First-principles data

AlLi$_{2}$S$_{3}$SeY (space group No. 6) by PBEsol => volume 18.4 Å³ per atom
FeIr$_{3}$ (space group No. 123), +1.5% biaxial strain in the (001) plane by PBEsol => volume 13.6 Å³ per atom
RhTa$_{2}$V (space group No. 123) by rVV10 => volume 16.3 Å³ per atom
Mo$_{4}$NbTi (space group No. 35) by HSE06 => volume 15.8 Å³ per atom
PtSbTe (space group Pmn21) by mBEEF => volume 24.1 Å³ per atom
ScNiAs (space group F-43m) by HSE06 => volume 16.2 Å³ per atom
alpha-Cr$_{2}$Ti, -0.5% uniaxial strain along [111] by r²SCAN => volume 13.2 Å³ per atom; vs measured: unstrained Cr2Ti (P63/mmc): volume = 14.05 Å³/atom (diffraction)
Bi2OS2 (space group P4/nmm) by MACE-MPA-0+D3(BJ) (machine-learned potential) => volume 21.5 Å³ per atom
CGeSi (space group No. 156) by r²SCAN => volume 14.0 Å³ per atom
Ni$_{2}$RuSi$_{3}$ (space group No. 123) by HSE06 => volume 11.4 Å³ per atom
CaCl$_{2}$Cs$_{2}$I$_{2}$ (space group No. 139), +3% uniaxial strain along [100] by PBEsol => volume 40.0 Å³ per atom
CSi$_{6}$Sn$_{3}$ (space group No. 44) by HSE06 => volume 21.6 Å³ per atom
CoLaO$_{6}$Po (space group No. 149) by PBEsol => volume 13.5 Å³ per atom
AlKO$_{8}$Se$_{2}$ (space group No. 12) by rMS-RPBEl => volume 15.8 Å³ per atom
As$_{2}$LaRu$_{2}$ (space group No. 139) by rMS-RPBEl => volume 18.7 Å³ per atom
Ba$_{5}$Ca (space group No. 123) by HSE06 => volume 63.2 Å³ per atom
CdScZr$_{4}$ (space group No. 65) by PET-MAD-S 1.6 (machine-learned potential) => volume 22.8 Å³ per atom
AlCsSe$_{2}$ (space group No. 40) by r2SCAN+D3(BJ)-ATM => volume 37.5 Å³ per atom
La2Co2AlSi (space group P4mm) by N12 => volume 19.8 Å³ per atom
LaIr (space group P63/mmc) by HSE06 => volume 24.9 Å³ per atom
Ge$_{4}$IrMn$_{2}$RuY$_{2}$ (space group No. 21) by PET-OMat-S (machine-learned potential) => volume 17.6 Å³ per atom
AlGaSc (space group No. 139) by SG4 => volume 18.0 Å³ per atom
HfTaNbC3 (space group Imm2), -0.5% uniaxial strain along [100] by SevenNet-0 (machine-learned potential) => volume 11.7 Å³ per atom
Cu$_{3}$S$_{2}$TaTe$_{2}$ (space group No. 35), -1.5% uniaxial strain along [010] by PET-MAD-S 1.6 (machine-learned potential) => volume 23.4 Å³ per atom